When a slab cut parallel to the (101) plane of Zn2BaAs2 (about 12 Å thick (on the ordered crystal's own axes), with Bi for the outermost As) is calculated with PBE, the calculated band-gap energy is 0.00 eV. We ran PBE on the (001) surface plane of Cr2MoGe6 (space group No. 21) (6.7 Å film) (remark: doubtful) and found that its E_surf is 1.28 J m⁻². When CrAgSeTe (space group No. 8) is calculated with rSCAN, the maximum local spin moment is 3.137 Bohr magnetons. We ran PBE on ordered Hf0.5Ti0.5O2 (space group No. 4) and found that its mean Hf–neighbor distance (7 nearest neighbors) is 2.134 Å. We ran LDA on a neutral Te vacancy (site 2 of 3) in a sheet of GeSc2SeTe3 (28-atom cell) (remark: doubtful) and found that its total spin moment m_s of the cell is 0.383 Bohr magnetons and its maximum local spin moment is 0.057 Bohr magnetons. We ran PBEsol on FeAgO2 (space group No. 166) and found that its density of states within about 0.4 eV of the Fermi energy is 0.672 states/eV per atom, its near-E_F spin polarization is -83.14 % and its maximum local spin moment is 1.054 Bohr magnetons. We ran PBE on Si4C3Ge (space group No. 121) and found that its calculated electronic gap between occupied and empty levels is 0.107 eV. When Sn replacing Si in WGeSi (space group No. 63) (1 in 12) is calculated with r²SCAN, the density of states within about 0.4 eV of the Fermi energy is 0.174 states/eV per atom. When Te replacing P in ordered AlAs0.5P0.5 (space group No. 115) (1 in 8) is calculated with PBE (remark: doubtful), the ΔE_sub is 1.49 eV. We ran HSE06@PBE on the (11-20) surface of Ga2AlP3 (space group P3m1) (3.9 Å film) and found that its calculated smallest valence-to-conduction band gap at the same k-point is 2.896 eV. When a nanosheet of ordered SnTe1.25S0.25Se0.5 is calculated with PET-OMAD-S (machine-learned potential), the ΔH_f is -0.16 eV atom⁻¹. When C replacing N (next to 3 Si) in ordered Ge1.5Si1.5N4 (space group No. 146) (1 in 16) is calculated with HSE06@PBE (remark: doubtful), the calculated widest DOS gap near the Fermi level E_F is 2.220 eV. When KYF2I2 (space group R3m) is calculated with PBE+D3(BJ), the ΔH_f is -2.53 eV atom⁻¹. When bcc In is calculated with PBE, the a is 3.810 Å. We ran PET-OMat-S (machine-learned potential) on Co2NbScSb2 (space group No. 160) (remark: without LO-TO splitting) and found that its maximum zone-center phonon frequency (no LO-TO splitting) is 267 cm⁻¹. When the (110) surface of alpha-Sn (space group Fd-3m) (9.4 Å film, hydrogen-capped) is calculated with LDA, the electron affinity is 4.53 eV. We ran PBEsol on a neutral Hf vacancy in HfGeO4 (space group I41/a) (24-atom cell) (remark: doubtful) and found that its total spin moment m_s of the cell is 0.295 Bohr magnetons and its maximum local spin moment is 0.071 Bohr magnetons. We ran r²SCANh on the (100) surface plane of BiBaO2Cl (space group No. 63) (8.7 Å film) and found that its electron affinity is 2.43 eV. We ran r²SCAN on a neutral V-on-Nb antisite in TaNbVN3 (space group Amm2) (30-atom cell) and found that its density of states within about 0.4 eV of the Fermi energy is 0.131 states/eV per atom. We ran PBE on the (010) surface of WMoGe2Si2 (space group Amm2) (4.6 Å film) and found that its WF is 4.44 eV. When Ni2GeSi (space group P21/m) is calculated with PET-OMat-S (machine-learned potential) (remark: without LO-TO splitting), the maximum zone-center phonon frequency (no LO-TO splitting) is 374 cm⁻¹. When a nanosheet of PtS2 is calculated with HSE06, the IP is 7.03 eV. We ran r²SCAN on the (110) surface plane of Pd (5.5 Å film) and found that its WF is 4.98 eV. As measured, it has a work function of 5.2 eV ((110) face). When the (11-20) surface plane of ordered In0.5Ga0.5As (space group No. 156) (8.4 Å film) is calculated with HSE06, the calculated smallest valence-to-conduction band gap at the same k-point is 1.749 eV. When bulk In0.5Ga0.5As (alloy, F-43m) is measured, the band gap is 0.81 eV. When neutral interstitial Ca in ordered Ba0.5Ca0.5Ga2P2 (space group No. 164) (30-atom cell) is calculated with PBE, the maximum change in position of a host atom is 0.284 Å. We ran PET-MAD-S 1.6 (machine-learned potential) on ordered GaSb0.75P0.25 (space group No. 215) and found that its ΔH_f is -0.26 eV atom⁻¹. When a neutral Mg vacancy (site 1 of 2) in Mg2SnSiN4 (space group I-4) (32-atom cell) is calculated with r²SCAN, the total spin moment m_s of the cell is 2 Bohr magnetons and the maximum local spin moment is 0.343 Bohr magnetons. We ran PBEsol on the (110) surface plane of NaC (space group No. 142) (11.9 Å film) and found that its calculated band-gap energy is 3.11 eV. When a neutral vacancy on the O sublattice (next to 1 Hf, 1 Nb and 1 Ti) in NbHf2TiO8 (space group No. 12) (36-atom cell, from the pure elements) is calculated with r²SCAN (remark: doubtful: it includes the strain energy of another functional's geometry), the E_form is 5.99 eV. When the (11-20) surface of ZnZrO3 (space group R3c) (5.3 Å film) is calculated with PBEsol, the E_surf is 1.28 J m⁻². When neutral antisite Al on the Sc sublattice in ordered Sc0.25Al0.75N (space group No. 221) (32-atom cell) is calculated with SCAN, the calculated widest DOS gap near the Fermi level E_F is 3.035 eV and the calculated electronic gap between occupied and empty levels is 3.035 eV. We ran PBE on the (110) surface plane of B1 NaBr (16.7 Å film) and found that its IP is 5.95 eV.